First-principles data

Crystal & Space group & Case & Method & Remark & Highest Γ-point phonon frequency [cm⁻¹] & observed \\
\hline
MgZr$_{3}$Pt$_{2}$CuAl$_{2}$ & Amm2, orthorhombic & - & DFT (PBEsol) & without LO-TO splitting & 307 & - \\
orthorhombic tridymite (silicon(IV) oxide) & C222$_{1}$, orthorhombic & uniaxial strain ε = -2% along [001] & DFT (PBEsol) & without LO-TO splitting & 1238 & unstrained SiO2 (P42/mnm): highest zone-centre phonon 966.2 cm⁻¹ (Raman) \\
K$_{2}$Tl$_{3}$InBr$_{6}$ & C2, monoclinic & - & DFT (PBEsol) & without LO-TO splitting & 123 & - \\
SnSi3 & P-6m2 & - & DFT (PBEsol) & without LO-TO splitting & 462 & - \\
CaS2 & Immm & - & DFT-LDA & doubtful: differences from other cells or methods may come from unequal k-meshes, smearings or other settings; without LO-TO splitting & 392 & - \\
ordered In$_{0.25}$Al$_{0.75}$P$_{0.5}$Sb$_{0.25}$As$_{0.25}$ & Amm2, orthorhombic & under an applied pressure of 1.5 GPa & r2SCAN meta-GGA & without LO-TO splitting & 400 & - \\
pyrite-type SiN$_{2}$ & - & - & PET-OMAD-S (machine-learned potential) & without LO-TO splitting & 1079 & - \\
Hf$_{4}$N & Pm$\bar{3}$m, cubic & - & HSE06 hybrid DFT & without LO-TO splitting & 479 & - \\
Ca$_{2}$MgRh$_{2}$ & Immm, orthorhombic & - & SevenNet-0 (machine-learned potential) & doubtful: it relaxed to a cell whose proportions differ from the given one's by over 8%; without LO-TO splitting & 299 & - \\
Ti4ZnCoN2 & Amm2 & +2.4% biaxial strain in the (010) plane, other dimensions held & DFT (PBEsol) & without LO-TO splitting & 618 & - \\
Ta$_{3}$W$_{2}$Co & P4/mmm, tetragonal & - & SG4 & without LO-TO splitting & 216 & - \\
CdZn$_{2}$Te$_{3}$ & C222$_{1}$, orthorhombic & - & Stillinger-Weber (force field) & without LO-TO splitting & 270 & - \\
CsRb$_{2}$MgBr$_{5}$ & Immm, orthorhombic & biaxially strained by +1.5% in the (100) plane & r2SCAN meta-GGA & without LO-TO splitting & 242 & - \\
Mo$_{2}$CoB$_{2}$ & Immm, orthorhombic & biaxially strained by +1% in the (001) plane & HSE06 hybrid DFT & without LO-TO splitting & 623 & - \\
In$_{4}$SnS$_{3}$ & I4/mmm, tetragonal & - & DFT (PBEsol) & without LO-TO splitting & 210 & - \\
LiYTeSe & R3m, rhombohedral & - & DFT (PBEsol) & without LO-TO splitting & 247 & - \\
Fe$_{2}$AlSi & P4/mmm, tetragonal & biaxially strained by -3.6% in the (100) plane & r2SCAN meta-GGA & without LO-TO splitting & 457 & - \\
ordered Mg$_{0.5}$Zn$_{0.5}$S$_{0.75}$Te$_{0.25}$ & Amm2, orthorhombic & under an applied pressure of 1 GPa & r2SCAN meta-GGA & without LO-TO splitting & 395 & - \\
BSiPN$_{4}$ & R3, rhombohedral & ε$_{biax}$ = +4.5% in the (10$\bar{1}$0) plane, all other strains zero & r2SCAN meta-GGA & without LO-TO splitting & 1201 & - \\
ZrMoS$_{3}$Te & P3m1, trigonal & - & r2SCAN+rVV10 & without LO-TO splitting & 366 & - \\
rock-salt indium(II) selenide & - & biaxially strained by +2.25% in the (001) plane & PBEsol+SOC & doubtful: the k-mesh, or the interpolation on it, may be too coarse; without LO-TO splitting & 129 & unstrained InSe (gamma (layered), R3m): highest zone-centre phonon 227 cm⁻¹ (Raman) \\
B19 MoRh & - & - & vdW-DF3-opt1 & without LO-TO splitting & 222 & - \\
ordered Mg$_{0.5}$Cd$_{0.25}$Zn$_{0.25}$Se & P$\bar{4}$m2, tetragonal & - & r2SCAN meta-GGA & without LO-TO splitting & 333 & - \\
RhAsSe & P2$_{1}$3, cubic & under an applied pressure of 10 GPa & HSE12s & without LO-TO splitting & 323 & - \\
Cs$_{2}$PbCl$_{2}$At$_{2}$ & I4/mmm, tetragonal & under an applied pressure of 3 GPa & PET-MAD-S 1.6 (machine-learned potential) & without LO-TO splitting & 199 & - \\
Hg2Cd2Se3Te & Pm & +1.5% biaxial strain in the (100) plane & DFT (PBEsol) & without LO-TO splitting & 181 & - \\
Rb$_{2}$PtSe$_{2}$ & Immm, orthorhombic & biaxially strained by +1.2% in the (100) plane & PET-OMat-S (machine-learned potential) & without LO-TO splitting & 203 & - \\
ZrSi$_{2}$O$_{6}$ & C2/m, monoclinic & - & MACE-MPA-0 (machine-learned potential) & without LO-TO splitting & 877 & - \\
Ca$_{2}$AuCuP$_{2}$ & P$\bar{6}$m2, hexagonal & biaxially strained by +1% in the (10$\bar{1}$0) plane & DFT (PBEsol) & without LO-TO splitting & 304 & - \\
Cd2Hg3Se5 & R3m & - & DFT (PBEsol) & without LO-TO splitting & 187 & - \\
CaPbO3 & R-3 & on the lattice of CaSnO3 & r2SCAN meta-GGA & without LO-TO splitting & 620 & - \\
MoPtSe$_{4}$ & P$\bar{6}$m2, hexagonal & - & r2SCAN+rVV10 & without LO-TO splitting & 334 & - \\